Simulation summary

AuGeTe (space group P2_13, #198); r2SCAN+rVV10; density 9.51 g/cm³; energy above competing phases 15 meV/atom; cohesive energy 3.50 eV/atom; states at Fermi level 0.42 per eV per atom
Li2C2O4 (space group P2_1/c, #14); r2SCAN+rVV10; density 2.28 g/cm³; energy above competing phases 53 meV/atom; cohesive energy 5.50 eV/atom
SmGeO (space group R-3m, #166); DFT (r2SCAN); density 7.01 g/cm³; energy above competing phases -49 meV/atom
Ag2GeTeS2 (space group Cmc2_1, #36); r2SCAN+rVV10; density 5.36 g/cm³; energy above competing phases 46 meV/atom; cohesive energy 3.37 eV/atom
K2Ag2SnSe4 (space group P2/c); r2SCAN+rVV10; volume 27.5 Å³ per atom [experiment: volume = 27.74 Å³/atom (diffraction)]
Rh4Mn (space group I4/m, #87); DFT (r2SCAN); energy of the cheapest swap of two unlike atoms 0.22 eV
AgV15C8 (space group Cm, #8); DFT (r2SCAN); bulk modulus 218 GPa
Ti2NdLiO6 (space group Pmc2_1, #26); hybrid DFT (HSE06) (remark: 4f levels left out); calculated least direct gap 4.82 eV; calculated band gap with spin-orbit coupling 4.72 eV
A15 OsNb3 (space group Pm-3n, #223); DFT-PBEsol; shear modulus 95 GPa; Young's modulus 253 GPa
CuCeAsN (space group P4/nmm, #129); DFT (r2SCAN); energy of formation -1.03 eV per atom
Y2Cu2Ag (space group Cmmm), (010) surface; DFT (r2SCAN); work function 3.72 eV
Sn6Mn6Zr (space group P6/mmm, #191), (10-11) surface plane; RPBE; surface energy 0.96 J/m²
AlCo4Mn3 (space group I4/mmm, #139), neutral Co vacancy (V_Co); DFT (r2SCAN); change of the net moment by a vacancy 3.3 μB
Cu4MgCa (space group F-43m, #216); DFT (r2SCAN); mean energy of a set of vacancies 0.99 eV
Sc5O6 (space group C2/m, #12); DFT (r2SCAN); shear modulus 106 GPa; Young's modulus 262 GPa
Cd3O2S (space group Cc, #9); hybrid DFT (HSE06); calculated band gap 1.15 eV
ferroelectric TaLiO3 (space group R3c, #161); QSGW with the vertex; band gap by QSGW with the vertex 6.61 eV; least direct gap by QSGW with the vertex 6.65 eV [experiment: band gap = 4.7 eV, smallest direct gap = 4.9 eV (298 K)]
Ba2H3I (space group P-3m1, #164); DFT (r2SCAN); bulk modulus 29 GPa
Zr54Cu (space group C2/m), no spin; DFT (r2SCAN); density 6.45 g/cm³; cohesive energy 5.61 eV/atom; states at Fermi level 0.842 per eV per atom
Mn2ZnSe4 (space group Fd-3m, #227); r2SCANh; volume 21.8 Å³ per atom
TaFeSr2O6 (space group P2_1/c, #14); hybrid DFT (HSE06); calculated band gap 3.65 eV [experiment: TaFeSr2O6 (alloy, Pnma): band gap = 2.08 eV (nanostructure, diffuse reflectance)]
AlZr5 (space group Cmmm, #65); DFT (r2SCAN); energy of formation -0.17 eV per atom
SmAsTe (space group Pnma); HSE06+D3 (remark: 4f moments left out); net moment 0.00 μB per atom
InNi4Er (space group F-43m, #216), F interstitial (F_i); DFT (r2SCAN) (remark: 4f moments left out); binding energy of one added F atom 1.22 eV; volume that one added F atom takes up 13.5 Å³; change of the cell's net moment with one F atom added 0.77 μB
InSiS3 (space group P-31m, #162), temperature: 300, carriers: electrons, doping: 19; strained cells' stresses (r2SCAN+rVV10); longitudinal modulus, as AMSET was given it 63 GPa
W8RuSn7O32 (space group C2, #5); DFT (r2SCAN); net moment 0.00 μB per atom
PbAs2O4 (space group P2_1/c, #14), Ge on the As site (Ge_As); the study of a defect (r2SCAN+rVV10, against HSE06's band edges); defect's formation energy in mid-gap, under the growth that favours it 1.22 eV
Ga7Au12La2 (space group P-3, #147); DFT (r2SCAN); volume 19.2 Å³ per atom
monoclinic BiBaO3 (space group C2/m, #12); DFT (r2SCAN); density 7.90 g/cm³; energy above competing phases -21 meV/atom; cohesive energy 4.56 eV/atom [experiment: BiBaO3 (orthorhombic): density = 7.88 g/cm³]
MnCu5 (space group C2/m); DFT (r2SCAN) (remark: 61% if the elements aren't told apart); share of the equilibrium shape on its main form of face 28 %
SnBe8Ge7As4P12 (space group P1, #1); r2SCANh; calculated band gap 1.50 eV
SnO (space group Cmce, #64); hybrid DFT (HSE06); calculated band gap 2.04 eV [experiment: SnO (P4/nmm): band gap = 0.7 eV (indirect, optical absorption)]